InAl2NSb2 in Cm
functional: r2SCAN+SOC
E_form: -0.3 eV per atom

ZrNbW2Ge2 in P4mm
functional: HSE06
E_form: -0.3 eV per atom

SnSiGe2 in Pmn21
functional: HSE06
E_form: 0.1 eV per atom

TiZr2Se3S3 in P1
functional: HSE06+D3(BJ)
E_form: -1.6 eV per atom

ordered Zn0.5Cd0.5HOCl in P3m1
functional: r2SCAN+D4
E_form: -1.3 eV per atom

ZrTaGe2Si2 in C2/m
functional: PBEsol
E_form: -0.4 eV per atom

TaNi2 in Immm
functional: r2SCAN-L
E_form: -0.3 eV per atom

Y3ScGe4 in Cm
functional: PBEsol
E_form: -0.9 eV per atom

Pd5AlGe in P4/mmm
functional: MACE-MPA-0 (machine-learned potential)
E_form: -0.6 eV per atom

Ca4MgTe5 in R-3m
functional: PBEsol
E_form: -1.5 eV per atom

La7In in Fm-3m
functional: MS0
E_form: -0.2 eV per atom

YAgSSe in R-3m
functional: HSE06
remark: doubtful: it includes the strain energy of another functional's geometry
E_form: -1.5 eV per atom

InGeTe3 in P-31m
functional: r2SCAN+D3(BJ)
E_form: -0.2 eV per atom

ordered Ga0.75Al0.25As0.25Sb0.75 in Pmm2
functional: r2SCAN
E_form: -0.3 eV per atom

Sc2ZrAl6 in P6/mmm
functional: PBEsol
E_form: -0.5 eV per atom

Ca2HgNSb in P4/mmm
functional: optB86b-vdW
E_form: -0.7 eV per atom

Ga5N2P3 in R3m
functional: r2SCAN
E_form: -0.3 eV per atom

HgHfBr6 in R-3
functional: PBEsol
E_form: -1.1 eV per atom

Ti2TaVC2 in Cm
functional: AM05
E_form: -0.6 eV per atom

SrGa6 in P4/mmm
functional: PBEsol
E_form: -0.3 eV per atom

Cd4SSeTe2 in R3m
functional: r2SCAN+SOC
remark: doubtful: it includes the strain energy of another functional's geometry
E_form: -0.6 eV per atom

sodium yttrium fluoride in P4/mmm
functional: LDA
E_form: -3.9 eV per atom
lab value: NaYF4 (alloy, P-6): formation enthalpy -2311 kJ/mol (298 K, oxide melt solution calorimetry)

CaLa2GeN in P4/mmm
functional: r2SCAN
E_form: -1.0 eV per atom

Al6P2AsSb3 in P3m1
functional: HSE06
E_form: -0.4 eV per atom

CoCrF6 in R-3
functional: r2SCAN
remark: not the ground state
E_form: -2.6 eV per atom

CdSn in Pm-3m
functional: r2SCAN+SOC
E_form: 0.2 eV per atom

Ga2In3N5 in R3m
functional: r2SCAN+D3(BJ)-ATM
remark: doubtful: it includes the strain energy of another functional's geometry
E_form: -0.3 eV per atom

BaSrHgSb2 in Cmc2_1
functional: r2SCAN
E_form: -1.0 eV per atom

TlAlPAs in Cc
functional: rVV10
E_form: -0.2 eV per atom

RbAg2F3 in Immm
functional: PBEsol
E_form: -1.4 eV per atom

Au2AgCu in P4/mmm
functional: PBEsol
E_form: -0.1 eV per atom

NaMoGa2F6 in Fm-3m
functional: r2SCAN+rVV10
E_form: -2.2 eV per atom